| Formula | Space group | System | Theory | Result | experimental value |
|---|---|---|---|---|---|
| α-Zn3P2 | - | - | DFT (r2SCAN) | bulk modulus 74 GPa | - |
| Ti13Nb4O4N15 | P-3m1, No. 164 | - | DFT-PBEsol | volume 10.1 Å³ per atom | - |
| calcium-ferrite-type CaCr2O4 | - | - | DFT (r2SCAN) | density 4.84 g/cm³; energy above competing phases -67 meV/atom; cohesive energy 5.64 eV/atom | density 4.87 g/cm³ (β) |
| MgSi2C2 | R-3m, No. 166 | neutral vacancy on the Si sublattice (VSi), under silicon-rich conditions | DFT (r2SCAN) | defect formation energy 4.72 eV | - |
| Ti4V2Ga2Ge4C3 | Cmc21 | - | DFT (r2SCAN) | net moment 0.00 μB per atom | - |
| YHfTaB6 (20-21) surface | P-6m2, No. 187 | - | DFT (r2SCAN) | surface energy 2.84 J/m² | - |
| AcAlO3 | Pm-3m, No. 221 | - | DFT (r2SCAN) | volume 11.5 Å³ per atom | - |
| ordered Sc2Se2.5S0.5 | C2/m, No. 12 | - | the study of doping limits (r²SCAN, against HSE06's band edges) | n-type doping limit below the conduction-band bottom -0.88 eV; p-type doping limit above the valence-band top 0.24 eV; lower doping limit -0.88 eV | - |
| LiCuHf2N2Se2 (001) surface | P2/m, No. 10 | slab: large | the study of adsorption in HSE06+D4 (starting from r²SCAN's structures) | adsorption energy of CO by HSE06+D4 -0.89 eV | - |
| Re14Os2Al16Si16H | P1, No. 1 | without spin polarization | DFT (r2SCAN) | volume 13.2 Å³ per atom | - |
| W3CoB3 | Cmcm, No. 63 | neutral vacancy on the B sublattice (VB) | DFT (r2SCAN) | energy of a vacancy of the most electronegative element 1.45 eV; change of the net moment by a vacancy 0.00 μB | - |
| 1T-TaSe2 (0001) surface | P-3m1, No. 164 | - | r²SCAN+rVV10 | work function 4.83 eV | TaSe2 (P63/mmc): work function 5.5 eV (film, 4 layers, in-situ ultraviolet photoemission) |